{"formula": "monoclinic In₃Al₂P₄As", "sg": "#8", "xc": "PET-OMAD-S (machine-learned potential)", "volume [Å³ per atom]": 23.8}
{"formula": "ZrSe2Br2", "sg": "P-1", "xc": "r2SCAN+D3(BJ)", "volume [Å³ per atom]": 28.0}
{"formula": "monoclinic Cd₈Zn₂S₂Te₅Se₃", "sg": "#5", "xc": "PBEsol", "volume [Å³ per atom]": 29.1}
{"formula": "rhombohedral ScVO₃", "sg": "#161", "xc": "r2SCAN", "volume [Å³ per atom]": 10.9}
{"formula": "Cs2CuMnI5Cl", "sg": "Fmm2", "xc": "PBEsol", "volume [Å³ per atom]": 35.7}
{"formula": "hexagonal MgZrSe₂", "sg": "#194", "xc": "SevenNet-l3i5+D3(BJ) (machine-learned potential)", "volume [Å³ per atom]": 20.1}
{"formula": "orthorhombic Mn₈GaGe₃", "sg": "#38", "xc": "r2SCAN", "volume [Å³ per atom]": 15.5}
{"formula": "orthorhombic CsMgZn₃As₃", "sg": "#25", "xc": "SevenNet-l3i5 (machine-learned potential)", "volume [Å³ per atom]": 25.0}
{"formula": "Al2BP2As", "sg": "I-4m2", "xc": "PET-OMAD-S+D3(BJ) (machine-learned potential)", "volume [Å³ per atom]": 17.4}
{"formula": "tetragonal Lu₃ScNi₂Ga₂", "sg": "#107", "xc": "r2SCAN", "volume [Å³ per atom]": 18.8}
{"formula": "orthorhombic CaLa₂CSn", "sg": "#65", "xc": "r2SCAN", "volume [Å³ per atom]": 27.4}
{"formula": "tetragonal BiSbO₄", "sg": "#88", "xc": "r2SCAN", "volume [Å³ per atom]": 13.6, "experiment": "BiSbO4 (C2/c): volume 12.86 Å³/atom (293 K, diffraction)"}